1. RbKCl2 (P4/mmm), Sr substituting for K, 1 in 8: SevenNet-0 (machine-learned potential) substitution energy -1.56 eV
2. palladium fluoride (PdF4) (I4_1md), (110)-oriented surface, film thickness 9.3 Å: SevenNet-0 (machine-learned potential) surface energy 0.32 J/m²
3. InGa3B2P6 (C2): MACE-MPA-0 (machine-learned potential) transverse speed of sound in a polycrystal 3.196 km/s, elastic Debye temperature 403.8 K
4. ordered AlSe0.5S0.5, As_Se in a sheet, site fraction 1/9: PBEsol ionization potential 5.51 eV
5. Ta-Nb-W-Al compound Ta2NbWAl12 (Pmmm), W_Ta⁰, supercell size: 32 atoms: PBE+rVV10L density of states within about 0.4 eV of the Fermi level 0.294 states/eV per atom
6. wurtzite ZnS (P6_3mc): HSE06@PBE calculated band gap 3.22 eV [experiment: band gap 3.91 eV (2H, 2 K, gap at Gamma)]
7. ordered Ga0.25Al0.75N (P-43m), C_N, site fraction 1/16: PBEsol lattice constant a 4.422 Å, mean distance from the doped site to its 4 nearest neighbours 1.957 Å, change in volume per atom 1.077 %
8. mercury telluride (HgTe) (F-43m): r2SCAN bulk modulus 40 GPa [experiment: bulk modulus 43 GPa (zincblende)]
9. layered hexagonal AlN (P63/mmc), (10-10) surface, 14.3 Å film: HSE06@PBE calculated smallest direct gap 2.873 eV [experiment: AlN (F-43m): smallest direct gap 5.93 eV (film, spectroscopic ellipsometry)]
10. θ-CuGa2 (P4/mmm), (001) surface, 11.5 Å film: PBEsol density of states within about 0.2 eV of the Fermi level 0.392 states/eV per atom
11. HfZr2W3N6 (P3): LDA (remark: doubtful: it includes the strain energy of another functional's geometry) energy of mixing from HfWN2 and ZrWN2 in the P-6 structure -1.153 meV/atom
12. Sb4SeS5 (Cm), sheet, 3 layers: r2SCAN+D4 calculated band gap 0.31 eV
13. ZrMoS4 (Pmmn), sheet, 1 layer: MACE-MPA-0 (machine-learned potential) (remark: doubtful: it includes the strain energy of another functional's geometry) formation energy -1.06 eV per atom
14. cesium chloride (CsCl), (001) film, thickness ≈ 14 Å: HSE06 calculated band gap 5.84 eV
15. Mg-La-Al compound MgLa6Al (P4/mmm): PBEsol lattice constant a 4.949 Å, lattice constant c 9.910 Å
16. Ba2IrO4, (001) film, about 13 Å thick (on the ordered crystal's own axes), with Sr for the outermost Ba: PBEsol density of states within about 0.2 eV of the Fermi level 0.542 states/eV per atom
17. In2AlGaAs3Sb (Pmm2): PET-MAD-S 1.6 (machine-learned potential) volume 27.0 Å³ per atom
18. Y2InCu (P4/mmm): WC density of states within about 0.4 eV of the Fermi level 0.863 states/eV per atom
19. AlTaO4 (C2/m), N substituting for O (site 1 of 4), 1 in 24: PBEsol net spin moment of the cell 1 μB, largest spin moment on one atom 0.528 μB
20. SrCuP (P63/mmc), neutral Cu vacancy, 24-atom cell, from the pure elements: r2SCAN formation energy 0.63 eV
21. TiGeSi(001) slab (C2/c), film thickness 10.8 Å: PBE work function 3.92 eV
22. hafnium tin sulfide (Hf2SnS6) (C2/m): PET-OMAD-S+D3(BJ) (machine-learned potential) volume 20.7 Å³ per atom
23. tin sulfide (SnS2) (Fd-3m): PET-MAD-S 1.6 (machine-learned potential) longitudinal speed of sound in a polycrystal 4.457 km/s, transverse speed of sound in a polycrystal 2.578 km/s, elastic Debye temperature 297.1 K
24. lithium lanthanum antimonide (LiLaSb2) (P4/nmm), Y_La, site fraction 1/8: PBEsol substitution energy 0.40 eV